Calculated properties

NbW₂ReS₈ (Pmm2, no. 25), -0.8% biaxial strain in the (010) plane by r2SCAN+D3(BJ) → lattice constant a 3.210 Å, lattice constant b 12.01 Å, lattice constant c 5.509 Å, density 7.064 g/cm³, mean distance to the nearest neighbour 2.397 Å, shortest distance from W to its first shell of neighbours 2.396 Å
LiTaO₃ (Cmcm, no. 63) by r2SCAN+rVV10 (remark: doubtful: it includes the strain energy of another functional's geometry) → formation energy -2.79 eV per atom; vs experimental value: LiTaO3 (rhombohedral, R3c): formation enthalpy = -1416 kJ/mol (powder, 298 K, oxide melt solution calorimetry with thermochemical cycle)
AgCuIn4 (I422), +3% uniaxial strain along [001] by GGA-PBEsol → lowest optical phonon at the zone centre (negative if imaginary) 62.72 cm⁻¹
CoPt2Ni2Si4 (P3m1), -0.5% uniaxial strain along [0001] by r²SCAN → density of states within about 0.2 eV of the Fermi level 0.455 states/eV per atom